Formula & Space group & measured & Method & Remark & Cell volume per atom [A^3/atom] \\
\hline
WMoO6 & P3m1 & - & PBEsol & - & 14.0 \\
L10 NiFe & - & volume 11.49 Å³/atom (diffraction) & PBEsol & not the ground state & 10.6 \\